- MoAsBr, Cl substituting for Br in a sheet, 1 in 12: PET-OMat-S (machine-learned potential) ΔE_sub -0.64 eV
- tetragonal Ru2HgSi (110) (P4/mmm), 6.2 Å slab: PBEsol γ_surf 1.74 J/m²
- rhombohedral SnZnSe2 (R3m): PBE+D3(BJ) a-axis lattice constant 3.973 Å, length of lattice vector c 23.43 Å
- rhombohedral SnGe (11-20) (R-3m), 8.8 Å film with H-terminated surfaces: r²SCAN conduction band minimum below the vacuum level 4.19 eV
- orthorhombic Ga3As2Sb (010) (Imm2), 18.8 Å slab: SevenNet-l3i5 (machine-learned potential) γ_surf 0.56 J/m²
- rhombohedral TiCrC2 (R-3m), neutral missing Ti atom, relative to the pure elements, supercell of 28 atoms: PBEsol formation energy E_f 5.72 eV
- B3NP2 (Imm2), (100) surface, 7.5 Å film: HSE06 calculated lowest direct bandgap 2.164 eV
- orthorhombic CoNi4Si10 (Immm), Cu incorporated on the Ni sublattice (site 1 of 2), doped with 12.5% copper: PBE electronic DOS in a window of about ±0.4 eV centered on the Fermi energy 0.260 states/eV per atom
- orthorhombic CoNi2Si6 (100) (Immm), 7.5 Å slab: r²SCAN (remark: doubtful: it includes the strain energy of another functional's geometry) γ_surf 1.53 J/m²
- trigonal YMoSe3 (P3m1), nanosheet, number of layers: 2: PBE+rVV10L electronic DOS in a window of about ±0.2 eV centered on the Fermi energy 0.476 states/eV per atom, spin polarization around the Fermi energy 8.31 %, max. atomic spin moment m_s 1.127 μ_B
- tetragonal SrNi2Ge2 (100) (I4/mmm), 8.3 Å slab: PBEsol mean nearest-neighbour (NN) spacing 2.455 Å, extent of the slab's atomic coordinates along the surface normal 6.513 Å, smallest interatomic separation 2.277 Å
- ilmenite-type lithium metaniobate (0001) (R-3), 18.9 Å slab: r²SCAN+rVV10 γ_surf 0.48 J/m²
- tetragonal K2MgCl4 (100) (I4/mmm), 12.3 Å slab: HSE06@PBE calculated lowest direct bandgap 6.090 eV
- monoclinic Y2Sc3N5 (100) (C2/m), 4.8 Å slab: LDA (remark: doubtful: it includes the strain energy of another functional's geometry) γ_surf 3.30 J/m²
- tetragonal HfNi2Si2 (I4/mmm): PET-OMAD-S (machine-learned potential) V/N 13.3 Å³ per atom
- Bi2Sb4Se6Te3 (C2/m), sheet, 1 layer: PBE+D3 ionisation energy 5.42 eV
- A15 Nb3Pb, Al incorporated on the Pb sublattice, 1 in every 8 substituted: r²SCAN ΔE_sub -1.04 eV
- GeSb2Se4 (R3m), sheet, 1 layer: rev-vdW-DF2 (remark: doubtful: the gap is so narrow that the bands may be crossed or inverted) calculated lowest direct bandgap 0.415 eV
- IrPtSi2 (P21/m), (010) surface, 3.5 Å film: PBE (remark: doubtful: it includes the strain energy of another functional's geometry) γ_surf 1.39 J/m²
- boron nitride, nanosheet, +1.6% in-plane biaxial strain: HSE06@PBE conduction band minimum below the vacuum level 1.00 eV
- orthorhombic TiWSi4 (110) (F222), 6.1 Å slab: PBE E_vac − E_F 4.27 eV
- orthorhombic PtSi (Pnma): r²SCAN enthalpy of formation -0.69 eV/atom; vs experiment: formation enthalpy -120 kJ/mol (298.15 K)
- NbWS4, nanosheet: PBE E_vac − E_F 5.89 eV
- molybdenum sulfoselenide, nanosheet: PBE (remark: doubtful) conduction band minimum below the vacuum level 4.16 eV
- SbIn2As3 (P-6m2), neutral Sb-on-As antisite (next to 3 In and 3 Sb), 24-atom cell: LDA electronic DOS in a window of about ±0.4 eV centered on the Fermi energy 0.403 states/eV per atom
- zircon-type lutetium(III) phosphate: HSE06@PBE calculated band gap 8.03 eV; vs experiment: band gap 8.3 eV
- cubic HfNiGe (F-43m): MACE-MPA-0 (machine-learned potential) V/N 16.7 Å³ per atom
- Sr2Bi2O4BrCl (Amm2): PBEsol (remark: doubtful) electron effective mass 0.63 m0
- cubic dimagnesium silicide (110), 11.2 Å slab: PBEsol mean nearest-neighbour (NN) spacing 2.703 Å, extent of the slab's atomic coordinates along the surface normal 9.044 Å, smallest interatomic separation 2.669 Å
- monoclinic HfSnS2Se2 (Pm), nanosheet, number of layers: 2: PBE+D3(BJ) cleavage energy E_cl 0.37 J/m²
- aluminium nitride (10-10), 5.4 Å slab: SevenNet-l3i5+D3(BJ) (machine-learned potential) γ_surf 2.48 J/m²
- rhombohedral yttrium monoaluminate (R32), neutral missing O atom (next to 2 Al and 2 Y), 40-atom simulation cell: optB88-vdW calculated largest E_g near the Fermi energy 2.712 eV, calculated energy separation between the highest filled and lowest empty states 1.242 eV